{"formula": "Ce2BiO2", "sg": "I4/mmm", "case": "+3% biaxial strain in the (100) plane", "xc": "PBEsol", "average volume per atom [Å3/atom]": 21, "expt.": "unstrained Ce2BiO2 (I4/mmm): volume = 22.35 Å³/atom (diffraction)"}
{"formula": "Ti", "sg": "Im-3m", "xc": "LDA", "average volume per atom [Å3/atom]": 16, "expt.": "volume = 17.68 Å³/atom (298 K, diffraction)"}
{"formula": "Mn4HfGd", "sg": "P63/mmc", "xc": "PBE+U", "average volume per atom [Å3/atom]": 16}
{"formula": "HfSiO4", "sg": "F-43m", "case": "-1.6% biaxial strain in the (001) plane", "xc": "PBEsol", "average volume per atom [Å3/atom]": 23, "expt.": "unstrained HfSiO4 (I41/amd): volume = 10.73 Å³/atom (diffraction)"}
{"formula": "δ-TaN", "sg": "Fm-3m", "xc": "PET-OMAD-S (machine-learned potential)", "average volume per atom [Å3/atom]": 10, "expt.": "TaN (P6/mmm): volume = 11.28 Å³/atom (diffraction)"}
{"formula": "Ni3In2S2", "sg": "R-3m", "xc": "PET-OMat-S (machine-learned potential)", "average volume per atom [Å3/atom]": 16}
{"formula": "InGaAl2N4", "sg": "Cm", "case": "-0.8% biaxial strain in the (001) plane", "xc": "PBE", "average volume per atom [Å3/atom]": 12}
{"formula": "zinc-blende SiGe", "sg": "F-43m", "xc": "GFN1-xTB (tight binding)", "average volume per atom [Å3/atom]": 23}